Simulation summary

According to PBEsol, FeTi₂S₅ in Cmcm has a site magnetic moment (max.) of 1.76 μB, a magnetisation μ_0M of 0.00 T, a Fermi-level spin polarization magnitude of 0.0 % and an E(lowest non-FM order) − E(FM) of -60 meV per magnetic atom. At the r2SCAN level, HfTiFe₄ in F4̄3m shows a site magnetic moment (max.) of 2.49 μB, a magnetisation μ_0M of 0.99 T and a Fermi-level spin polarization magnitude of 4 %. According to PBE, ThCoSbAs in P4/nmm has a site magnetic moment (max.) of 1.05 μB, a magnetisation μ_0M of 0.00 T, a Fermi-level spin polarization magnitude of 0.0 % and an E(lowest non-FM order) − E(FM) of -1 meV per magnetic atom. At the r²SCAN+U level, Ce₃U₂O₁₀ in Immm (remark: the magnetic order is undecided) shows a site magnetic moment (max.) of 0.96 μB, a magnetisation μ_0M of 0.23 T, a Fermi-level spin polarization magnitude of 100 % and an E(lowest non-FM order) − E(FM) of 4 meV per magnetic atom. According to r²SCAN+U, iron dioxide (FeO₂) in I4₁/amd has a site magnetic moment (max.) of 3.27 μB, a magnetisation μ_0M of 0.00 T and an E(lowest non-FM order) − E(FM) of -172.3 meV per magnetic atom. According to r2SCAN, VCrAs₂ in Pnnm has a site magnetic moment (max.) of 2.84 μB, a magnetisation μ_0M of 0.00 T, a Fermi-level spin polarization magnitude of 0.0 % and an E(lowest non-FM order) − E(FM) of -32 meV per magnetic atom. At the r2SCAN level, BiCuF6 in P-31c shows a site magnetic moment (max.) of 1.18 μB, a magnetisation μ_0M of 0.00 T and an E(lowest non-FM order) − E(FM) of -35 meV per magnetic atom. At the r²SCANh level, KTi3Cl6 in P-31m shows a site magnetic moment (max.) of 1.78 μB, a magnetisation μ_0M of 0.00 T and an E(lowest non-FM order) − E(FM) of -148 meV per magnetic atom. At the r²SCAN+U level, Cs₃FeO₄ in Pba2 (remark: the magnetic order is undecided) shows a site magnetic moment (max.) of 2.32 μB, a magnetisation μ_0M of 0.10 T and an E(lowest non-FM order) − E(FM) of 0.3 meV per magnetic atom. At the r2SCAN level, Cs₃Cu₂O₃ in I4/mmm shows a site magnetic moment (max.) of 0.24 μB, a magnetisation μ_0M of 0.06 T, a Fermi-level spin polarization magnitude of 100 % and an E(lowest non-FM order) − E(FM) of 1 meV per magnetic atom. According to r2SCAN, CsRbPd2F6 in Fm-3m has a site magnetic moment (max.) of 1.24 μB, a magnetisation μ_0M of 0.00 T and an E(lowest non-FM order) − E(FM) of -399 meV per magnetic atom. At the r2SCAN level, MnCoIrSb in F-43m shows a site magnetic moment (max.) of 3.86 μB, a magnetisation μ_0M of 1.17 T, a Fermi-level spin polarization magnitude of 100 % and an E(lowest non-FM order) − E(FM) of 181 meV per magnetic atom. According to r2SCAN, trichromium tetroxide (Cr₃O₄) in I4₁/amd has a site magnetic moment (max.) of 2.96 μB and a magnetisation μ_0M of 0.00 T. According to r2SCAN, ThNi₃Pt₂ in P6/mmm has a site magnetic moment (max.) of 0.54 μB, a magnetisation μ_0M of 0.18 T, a Fermi-level spin polarization magnitude of 48 % and an E(lowest non-FM order) − E(FM) of 25 meV per magnetic atom. According to r2SCAN, Co₂AsO₆ in C2/m has a site magnetic moment (max.) of 0.87 μB, a magnetisation μ_0M of 0.12 T and an E(lowest non-FM order) − E(FM) of 45 meV per magnetic atom. At the r2SCAN level, ScCrB₄ in Cmmm shows a site magnetic moment (max.) of 1.46 μB, a magnetisation μ_0M of 0.00 T, a Fermi-level spin polarization magnitude of 0.0 % and an E(lowest non-FM order) − E(FM) of -174 meV per magnetic atom. According to r2SCAN, Mg₂Ti₃F₁₅ in P2/m (remark: the magnetic order is undecided) has a site magnetic moment (max.) of 0.32 μB, a magnetisation μ_0M of 0.04 T, a Fermi-level spin polarization magnitude of 100 % and an E(lowest non-FM order) − E(FM) of 0.0 meV per magnetic atom. According to PBE, MnCrSe2 in P-3m1 has a site magnetic moment (max.) of 3.97 μB, a magnetisation μ_0M of 0.16 T, a Fermi-level spin polarization magnitude of 99 % and an E(lowest non-FM order) − E(FM) of -71 meV per magnetic atom. At the r2SCAN level, V₂CoH₆ in Immm shows a site magnetic moment (max.) of 1.32 μB, a magnetisation μ_0M of 0.00 T and a Fermi-level spin polarization magnitude of 0.0 %. At the r²SCAN+rVV10 level, Fe3(OH)Cl5 in P31m shows a site magnetic moment (max.) of 3.42 μB, a magnetisation μ_0M of 0.00 T and an E(lowest non-FM order) − E(FM) of -1 meV per magnetic atom. At the r²SCAN+rVV10 level, EuCl2 in Pnma shows a site magnetic moment (max.) of 6.87 μB, a magnetisation μ_0M of 1.11 T and an E(lowest non-FM order) − E(FM) of 2 meV per magnetic atom. According to r²SCANh, wurtzite manganese monoxide in P6₃mc has a site magnetic moment (max.) of 3.98 μB and a magnetisation μ_0M of 0.00 T. Experimentally, MnO (Fm-3m) has an ordered moment of 5 μB (for Mn, neutron diffraction). According to r²SCAN+rVV10, CaMnSi in P4/nmm has a site magnetic moment (max.) of 3.73 μB, a magnetisation μ_0M of 0.00 T and an E(lowest non-FM order) − E(FM) of -299 meV per magnetic atom. Measurements on CaMnSi (P4/nmm) find an ordered moment of 3.3 μB (for Mn, roughly, by neutron diffraction). According to r²SCAN+U, manganese(II) selenite (MnSeO₃) in R3̄ has a site magnetic moment (max.) of 4.21 μB, a magnetisation μ_0M of 0.00 T and an E(lowest non-FM order) − E(FM) of -61 meV per magnetic atom. When MnSeO3 (perovskite, Pnma) is measured, the ordered moment is 4.64 μB (for Mn, 2.6 K, neutron powder diffraction).